Computed values

formula, symmetry, case, lab value, method, calculated E_gap [eV]
samarium nitride (SmN), No. 225, -, "SmN (Fm-3m): optical gap = 1.3 eV (give or take 0.1, at an unstated temperature, by optical reflection and transmission, on a polycrystalline film)", LDA, 0.0
Ti10B5CSi4, No. 6, -, -, r²SCAN, 0.0
Cs4CrTe4, No. 121, -, -, r²SCAN, 0.7
Ca4N2ClI, R-3m, "(11-20) surface, 9.2 Å film", -, HSE12s, 1.8